[DFT-HSE06] BaCu2Se2 [I4/mmm, #139]: V/N = 22 Å³/atom [observed: volume = 21.52 Å³/atom (diffraction)]
[DFT-PBEsol] Au3CuAg2 [C2/m, #12], +3% [010] uniaxial strain: V/N = 16 Å³/atom
[DFT-r2SCAN] tau-manganese aluminum [P4/mmm, #123], -2.4% biaxial strain parallel to (110): V/N = 13 Å³/atom
[DFT-r2SCAN] YZrCu2Ga2 [P-6m2, #187]: V/N = 18 Å³/atom
[DFT-PBEsol] PbHg2ZnTe2S2 [Pmm2, #25]: V/N = 30 Å³/atom
[MACE-MPA-0 (machine-learned potential)] Sn2GeSe3 [P3m1, #156] (remark: doubtful): V/N = 26 Å³/atom
[DFT-HSE06] CdTlCl [P4/nmm, #129]: V/N = 31 Å³/atom
[DFT-HSE06] Ca2Au2PSb [P3m1, #156]: V/N = 23 Å³/atom
[DFT-r2SCAN] Ba2IrAgN [P4/mmm, #123]: V/N = 25 Å³/atom
[DFT-HSE06] Co2IrAl3 [P4/mmm]: V/N = 12 Å³/atom
[DFT-PBEsol] yttrium platinum antimonide (YPtSb) [F-43m, #216], -1.5% [111] uniaxial strain: V/N = 23 Å³/atom [observed: unstrained YPtSb (F-43m): volume = 23.05 Å³/atom (diffraction)]
[DFT-PBEsol] Ta4MoC4 [I4/m]: V/N = 12 Å³/atom
[optPBE-vdW] BaPtZnGe2 [I-4m2, #119]: V/N = 22 Å³/atom
[r2SCAN-L] Cr6O [P-31m, #162]: V/N = 11 Å³/atom
[MS2] MgZrIrIn [F-43m, #216], +3% [110] uniaxial strain: V/N = 18 Å³/atom
[DFT-r2SCAN] TaNiB [Cmcm, #63]: V/N = 11 Å³/atom
[OFR2] Pb2CaBiBr2Cl [P4/mmm, #123]: V/N = 34 Å³/atom
[DFT-r2SCAN] Rh2Cu3 [I4/mmm, #139]: V/N = 13 Å³/atom
[HSE12s] SrIr2B2 [Fddd]: V/N = 15 Å³/atom [observed: volume = 15.19 Å³/atom (diffraction)]
[DFT-r2SCAN] La4NAsSb2 [P2/m, #10]: V/N = 29 Å³/atom
[MACE-MPA-0 (machine-learned potential)] Hg2Zn2SSe3 [R3m, #160]: V/N = 26 Å³/atom
[GFN1-xTB (tight binding)] Mo2S3Se [Pm, #6] (remark: doubtful: it relaxed to a cell whose proportions differ from the given one's by over 8%): V/N = 18 Å³/atom
[DFT-HSE06] LaScNi2Al2 [P-3m1]: V/N = 19 Å³/atom
[PBEsol+U] Ra2YMoO6 [Fm-3m]: V/N = 15 Å³/atom
[DFT-PBEsol] NbSi [P213]: V/N = 16 Å³/atom
[N12] Ge3Si3C2 [Pmm2, #25], under an applied pressure of 6 GPa: V/N = 15 Å³/atom
[DFT-HSE06] VNi [P21/m], -1.6% uniaxial strain along [010]: V/N = 11 Å³/atom
[MACE-MPA-0 (machine-learned potential)] CaTi2S5 [C2]: V/N = 22 Å³/atom
[DFT-r2SCAN] ZrMn2O6 [P-31m, #162], under an applied pressure of 10 GPa (remark: not the ground state): V/N = 10 Å³/atom
[DFT-r2SCAN] AlGeO3 [P-31m, #162], under an applied pressure of 2.5 GPa: V/N = 11 Å³/atom
[PET-MAD-S 1.6 (machine-learned potential)] BaZnMgTe3 [Cmcm]: V/N = 31 Å³/atom
[r2SCAN+SOC] A15 Cr3Pt [Pm-3n]: V/N = 12 Å³/atom [observed: volume = 13.03 Å³/atom (diffraction)]